ordered SnS₀.₂₅Se₀.₂₅Te₀.₅ (space group #6) by r2SCAN+rVV10 (remark: doubtful) => electron band mass 0.14 m_e
Cs3ZnCl5 (space group I4/mcm) by PBE (remark: doubtful) => harmonic mean of the directional hole effective masses 2.277 m_e
N₂Se₂VW (space group #99), on the lattice of SnWN2Se2 by r2SCAN => DOS near EF (about ±0.2 eV) 0.438 states/eV per atom
ordered ZnS₀.₅Se₀.₅ (space group #115) by r2SCAN => total-energy difference E − E_P3m1 -3.18 meV/atom
Hg₂S₆TeZn₅ (space group #160) by HSE06 => theoretical Eg (direct) 0.354 eV
iron (space group #225) by PBE => DOS near EF (about ±0.2 eV) 1.734 states/eV per atom, Fermi velocity averaged over the Fermi surface 3.550 10⁵ m/s
C₂SiTa (space group #156), -4.5% uniaxial strain along [11-20] by LDA => unit-cell edge length a 3.171 Å, unit-cell parameter c 16.56 Å, mass per unit volume 8.291 g/cm3, mean distance to the closest neighbouring atom 1.931 Å, minimum first-shell coordination distance d_min of Ta 2.015 Å, longest center-to-vertex distance in the Ta coordination polyhedron 2.142 Å
PtHg2 (space group P4/mmm), +3% uniaxial strain along [110] by vdW-DF2 => DOS near EF (about ±0.2 eV) 0.306 states/eV per atom, strain energy Es 2.230 meV/atom, longitudinal stress in uniaxial tension (+) or compression (−) 0.950 GPa
zinc(II) oxide (space group #194) by SevenNet-l3i5+D3(BJ) (machine-learned potential) => energy relative to wurtzite 270.3 meV/atom
GaInSe₂Te (space group #160), at 3 GPa by PBE+D3(BJ) => unit-cell edge length a 3.915 Å, unit-cell parameter c 26.14 Å, mass per unit volume 6.749 g/cm3, mean distance to the closest neighbouring atom 2.695 Å, minimum first-shell coordination distance d_min of In 2.666 Å, longest center-to-vertex distance in the In coordination polyhedron 2.863 Å
ordered Hf₀.₅Ti₀.₅TaO₄ (space group #35) by PET-OMat-S (machine-learned potential) => G_Hill 86.08 GPa, isotropic Young's modulus in the Voigt–Reuss–Hill (VRH) scheme 226.8 GPa
AlTa (space group #187) by LDA => DOS near EF (about ±0.2 eV) 0.520 states/eV per atom, Fermi velocity averaged over the Fermi surface 5.638 10⁵ m/s
Cu3Au-type HfRh₃, -1.2% biaxial strain in the (001) plane by PBEsol => DOS near EF (about ±0.2 eV) 0.887 states/eV per atom, Fermi velocity averaged over the Fermi surface 4.328 10⁵ m/s, strain energy Es 4.968 meV/atom, average in-plane normal stress (+ tensile, − compressive) -4.592 GPa
1T-platinum diselenide by rev-vdW-DF2 => mean atomic volume 20.6 Å3/atom [measured: volume = 20.18 Å³/atom (diffraction)]
B2 W₀.₅Mo₀.₅ (space group #221), at 6 GPa by revPBE (remark: doubtful: it includes the strain energy of another functional's geometry) => relative enthalpy ΔH (vs. CuPt-type) -413.6 meV/atom
Ba₃CrNiO₆ (space group #167) by PBE+U => mean atomic volume 15.2 Å3/atom
GeSi₅ (space group #8), +1.2% biaxial strain in the (001) plane by PBE0@PBE => theoretical Eg (direct) 1.647 eV
Cr₂CsO₆ (space group #227), on the lattice of CsMo2O6 by PBE => net magnetic moment μ 0.11 μB per atom
Ca₃Ge₄Ni₄ (space group #217) by PBE => max. atomic spin moment ms 0.000 μ_B
Co₃GaGeMn₃ (space group #99) by PBEsol => formation energy from the elements -0.09 eV/atom
In5GaAs6 (space group P-4m2), at 1.5 GPa by MACE-MPA-0 (machine-learned potential) (remark: without LO-TO splitting) => highest Γ-point phonon frequency 234 cm-1
NbWCN (space group P3m1) by SevenNet-l3i5 (machine-learned potential) => formation energy from the elements -0.31 eV/atom
Mn₃S₂Se (space group #119), spins alternating (100) planes by PBE => max. atomic spin moment ms 3.952 μ_B, E − EFM (FM-initialized reference) -302.8 meV per Mn atom
Cd₂Se₂SnTe (space group #156), at 6 GPa by PBEsol => ΔV/V -7.800 %
C₂LuNb (space group #166) by PBE (remark: doubtful: it includes the strain energy of another functional's geometry) => formation energy from the elements -0.59 eV/atom
BaNi₈Sn₂Zr (space group #65), -0.75% uniaxial strain along [100] by PBE => mean atomic volume 15.8 Å3/atom
Y3TiO6 (space group P-62m), +2.25% biaxial strain in the (0001) plane by LDA => DOS near EF (about ±0.2 eV) 0.442 states/eV per atom, DOS spin polarization near EF 62.61 %, max. atomic spin moment ms 0.624 μ_B
PtRu₃ (space group #221) by rev-vdW-DF2 => mean atomic volume 13.9 Å3/atom
Tl (space group Im-3m) by rev-vdW-DF2 => mean atomic volume 30.5 Å3/atom [measured: volume = 29.25 Å³/atom (diffraction)]
LiAlS2 (space group P3m1), +3% biaxial strain in the (0001) plane, other dimensions held by PET-OMat-S (machine-learned potential) => strain energy Es 12.94 meV/atom, average in-plane normal stress (+ tensile, − compressive) 3.268 GPa
O₆PbSnTi₂ (space group #123) by PBE => harmonic mean of the directional hole effective masses 0.414 m_e
spinel tin(IV) nitride (space group #227) by r2SCAN (remark: doubtful) => total-energy difference E − E_P31c -134.8 meV/atom